Computed values

formula; symmetry; case; functional; remark; result; expt.
K2TiWO6; P4/mmm, no. 123; -; DFT (PBEsol); -; N(E) within ~0.2 eV of E_F 0.082 states/eV per atom; -
AuBiSe2; R-3m, no. 166; -; DFT (PBEsol); -; "N(E) within ~0.2 eV of E_F 0.271 states/eV per atom; avg. Fermi velocity v_F 7.124 10⁵ m/s"; -
Pb3C2Ge; P3m1, no. 156; -0.75% (0001) biaxial strain; DFT (PBE); -; "N(E) within ~0.2 eV of E_F 0.252 states/eV per atom; strain energy per atom 1.180 meV atom⁻¹; mean in-plane stress σ_∥ (positive = tensile) -0.694 GPa"; -
TiVGe2Si2; C2, no. 5; applied [010]–[100] shear of +2.4%; r2SCAN meta-GGA; -; "N(E) within ~0.2 eV of E_F 0.340 states/eV per atom; strain energy per atom 2.869 meV atom⁻¹; shear stress τ 2.704 GPa"; -
InNi2Sb; P-6m2; -; revPBE; -; "N(E) within ~0.2 eV of E_F 0.566 states/eV per atom; avg. Fermi velocity v_F 6.051 10⁵ m/s"; -
ordered Ta0.5Nb0.5SSe; -; 2D sheet; DFT (PBE); -; N(E) within ~0.2 eV of E_F 0.514 states/eV per atom; -
Ag3In; Cmmm; -; LAK; -; N(E) within ~0.2 eV of E_F 0.259 states/eV per atom; -
Ru2CB; R-3m, no. 166; -; r2SCAN meta-GGA; -; "N(E) within ~0.2 eV of E_F 0.433 states/eV per atom; avg. Fermi velocity v_F 4.837 10⁵ m/s"; -
hcp copper; P63/mmc, no. 194; -; DFT-LDA; -; "N(E) within ~0.2 eV of E_F 0.312 states/eV per atom; avg. Fermi velocity v_F 9.997 10⁵ m/s"; -
TiPtZn2; Fm-3m, no. 225; -; PW91; doubtful; N(E) within ~0.2 eV of E_F 0.621 states/eV per atom; -
Ti4AlSiC2; Pm, no. 6; at a pressure of 20 GPa; r2SCAN meta-GGA; -; N(E) within ~0.2 eV of E_F 0.346 states/eV per atom; -
nickel (Ni); -; -; DFT (PBEsol); -; "N(E) within ~0.2 eV of E_F 1.648 states/eV per atom; avg. Fermi velocity v_F 2.857 10⁵ m/s; spin polarization near E_F -79.51 %; VRH shear modulus G 107.8 GPa; VRH Young's modulus 279.3 GPa; second-order elastic constant C11 316.4 GPa"; shear modulus 80 GPa, Young's modulus 210 GPa (298 K), C11 245 GPa (single crystal, 300 K)
InLiO; P4/mmm, no. 123; -; DFT (PBE); -; N(E) within ~0.2 eV of E_F 0.147 states/eV per atom; -
LuAuSn; F-43m, no. 216; -; DFT (PBE); -; N(E) within ~0.2 eV of E_F 0.081 states/eV per atom; -
AlP2N3; Fmm2, no. 42; -; LAK; -; N(E) within ~0.2 eV of E_F 0.139 states/eV per atom; -
TaWNi6; P-6m2, no. 187; -2.4% (0001) biaxial strain; LAK; -; N(E) within ~0.2 eV of E_F 0.400 states/eV per atom; -
iron monoboride (FeB); Pnma, no. 62; -0.5% (001) biaxial strain; DFT (PBEsol); -; "N(E) within ~0.2 eV of E_F 0.792 states/eV per atom; spin polarization near E_F -77.70 %; max. atomic spin moment m_s 1.155 μB; strain energy per atom 0.685 meV atom⁻¹; mean in-plane stress σ_∥ (positive = tensile) -2.715 GPa"; unstrained FeB (Pnma): ordered moment 1.1 μB (for Fe, 4 K, magnetisation)
Cd4S3Se; R-3m; -; DFT (PBEsol); doubtful; N(E) within ~0.2 eV of E_F 0.092 states/eV per atom; -
PtCuGe2; Pnnm; -; DFT (PBE); -; N(E) within ~0.2 eV of E_F 0.331 states/eV per atom; -
Mn3Fe3GaGe; P4mm, no. 99; +0.75% (001) biaxial strain; r2SCAN meta-GGA; -; "N(E) within ~0.2 eV of E_F 0.717 states/eV per atom; spin polarization near E_F -66.67 %; max. atomic spin moment m_s 3.019 μB"; -
Si5C3; Cm; +0.75% shear strain between [001] and [010]; SCAN; -; N(E) within ~0.2 eV of E_F 0.100 states/eV per atom; -
CrB-type CuZr; -; -1.5% (100) biaxial strain; optB86b-vdW; -; "N(E) within ~0.2 eV of E_F 1.013 states/eV per atom; avg. Fermi velocity v_F 2.399 10⁵ m/s"; -
Nb2NAsO; P2/m, no. 10; at a pressure of 2 GPa; WC; -; N(E) within ~0.2 eV of E_F 0.528 states/eV per atom; -
Ba3Ca2Bi3; P-4m2, no. 115; -; DFT (PBEsol); -; N(E) within ~0.2 eV of E_F 0.658 states/eV per atom; -